Calculated properties

InGaAlP3 [Cm] was studied in DFT-r2SCAN (remark: without LO-TO splitting), where its highest optical phonon frequency at Γ equals 428 cm⁻¹.
Ga2NP [P3m1] (-1% biaxial strain in the (0001) plane) was studied in DFT (LDA), where its density of states within about 0.2 eV of the Fermi energy equals 0.084 states/eV per atom, its E_strain equals 2.318 meV per atom and its average in-plane normal stress (+ tensile, − compressive) equals -2.461 GPa.
Within GW (G0W0 from PBE), RuSe2 (ruthenium diselenide) [#58] (-2.4% uniaxial strain along [010], other dimensions held) is found to have a computed direct band gap of 1.232 eV.
MnCoNa2O4 [#164] was studied in DFT-PBE, where its formation enthalpy equals -1.46 eV atom⁻¹.
Zn3HgSe2Te2 [#156] (-1.5% biaxial strain in the (0001) plane) was studied in PBEsol+U, where its V/N equals 25.6 A^3/atom.
InLaAs [#109] was studied in PET-OMat-S (machine-learned potential), where its compression modulus equals 43 GPa.
Within SevenNet-l3i5 (machine-learned potential), SnZn2GeO6 [#146] (-3% biaxial strain in the (0001) plane) is found to have an E_strain of 23.47 meV per atom and an average in-plane normal stress (+ tensile, − compressive) of -11.86 GPa.
Within MACE-MPA-0 (machine-learned potential), β1-ZnPd (+1% uniaxial strain along [100]) is found to have a frequency of the lowest Γ-point optical mode (negative values denote imaginary frequencies) of 149.4 cm⁻¹.
D022 Ni3V (at 6 GPa) was studied in PBE+D2, where its computed E_g equals 0.00 eV.
Within DFT-PBEsol, Pb2SiGe3 [#8] (+2.4% uniaxial strain along [001]) is found to have a d_max from Ge to its first coordination shell of 2.737 Å and an average Poisson strain of -0.769 %.
Within SCAN, Sb3AgSn [Cm] (on the lattice of In3AgSn) is found to have a density of states within about 0.2 eV of the Fermi energy of 0.499 states/eV per atom.
3C-SiC [F-43m] was studied in MEAM (force field), where its energy relative to the P63mc (form 1) phase equals -4.27 meV per atom.
wurtzite cadmium telluride [#186] was studied in DFT-PBEsol, where its cell parameter a equals 4.585 Å, its lattice parameter c equals 7.519 Å, its density equals 5.822 g/cm³, its average distance from each atom to its closest neighbor equals 2.811 Å, its shortest Te–neighbor distance in the first coordination shell equals 2.811 Å and its d_max from Te to its first coordination shell equals 2.816 Å. Experiment gives CdTe (P63mc) a = 4.57, c = 7.47 Å (wurtzite, 298 K) and a density of 5.9 g/cm³ (wurtzite, 300 K).
Within HSE06@PBE, BeGa2O4 [P21/m] (+3.6% biaxial strain in the (001) plane) is found to have a computed E_g of 4.07 eV.
TiS2 (titanium disulfide) [#164] (-2.4% uniaxial strain along [1-100]) was studied in DFT (LDA) (remark: without LO-TO splitting), where its highest optical phonon frequency at Γ equals 402 cm⁻¹.
AuCsBr2Cl [#8] (+2% biaxial strain in the (100) plane, other dimensions held) was studied in DFT-PBEsol (remark: doubtful), where its average electron effective mass equals 0.20 m0.
Within DFT-PBEsol, β-indium monoselenide (+0.8% biaxial strain in the (0001) plane) (remark: doubtful: the gap is so narrow that the bands may be crossed or inverted) is found to have a computed direct band gap of 0.131 eV. When InSe (P63/mmc) is measured, the band gap is 1.34 eV (as the energy of the lowest free exciton, at 17 K, by optical absorption, on a single crystal).
Within DFT-HSE06, orthorhombic barium titanate is found to have a computed direct band gap of 3.789 eV. In the lab, BaTiO3 (tetragonal, P4mm) shows a smallest direct gap of 3.13 eV (single crystal, 298 K, from k^2 extrapolation, optical absorption edge).
NbTa2N3 [#143] was studied in SevenNet-0 (machine-learned potential), where its stiffness matrix element C44 equals 103.8 GPa, its Poisson's ratio (Voigt–Reuss–Hill average) equals 0.373, its polycrystalline longitudinal sound velocity equals 5.802 km s⁻¹, its isotropic aggregate V_S equals 2.607 km s⁻¹ and its θ_D from elastic constants equals 386.6 K.
Within PBE0@PBE, an isolated sheet of ZrS2 (zirconium disulfide) (+1.5% uniaxial strain along a shortest lattice vector, other dimensions held) is found to have a computed E_g of 2.92 eV.
Within DFT-PBEsol, Cd2Zn3S4Se [R3m] (-1.2% biaxial strain in the (0001) plane) is found to have a computed direct band gap of 0.659 eV.
Within SevenNet-0 (machine-learned potential), ZrHfPb2O6 [#123] (remark: without LO-TO splitting) is found to have a highest optical phonon frequency at Γ of 737 cm⁻¹.
AlHf6SiC4 [#187] was studied in DFT-PBE, where its formation enthalpy equals -0.88 eV atom⁻¹.
La2PbSnO6 [R-3] was studied in SevenNet-l3i5 (machine-learned potential), where its formation enthalpy equals -2.38 eV atom⁻¹.
Within PET-OMat-S (machine-learned potential), Pt2PdNiSi4 [Pm] (+2.4% shear strain between [100] and [010]) is found to have an E_strain of 1.549 meV per atom and a shear stress of 1.441 GPa.
ScLiBa2O4 [#123] was studied in SevenNet-0 (machine-learned potential), where its stiffness matrix element C44 equals 23.13 GPa, its Poisson's ratio (Voigt–Reuss–Hill average) equals 0.260, its polycrystalline longitudinal sound velocity equals 5.100 km s⁻¹, its isotropic aggregate V_S equals 2.906 km s⁻¹ and its θ_D from elastic constants equals 368.6 K.
Within DFT-PBEsol, Ti2CaBaO6 [#38] is found to have a formation enthalpy of -3.22 eV atom⁻¹.
Within DFT-PBE, bcc indium is found to have a V/N of 27.9 A^3/atom. Experiment gives In (I4/mmm) a volume of 26.02 Å³/atom (diffraction).
Within GW (G0W0 from PBEsol), B1 sodium chloride is found to have a computed E_g of 8.00 eV. Measurements on it find a band gap of 8.5 eV (NaCl type).
Within DFT-r2SCAN, SnSi3Ge4 [#115] is found to have a V/N of 23.0 A^3/atom.
Within PET-OMat-S (machine-learned potential), PdPt3 [Pm-3m] (remark: without LO-TO splitting) is found to have a highest optical phonon frequency at Γ of 195 cm⁻¹.
Mo2WNbS8 [#44] was studied in vdW-DF, where its formation enthalpy equals -1.07 eV atom⁻¹.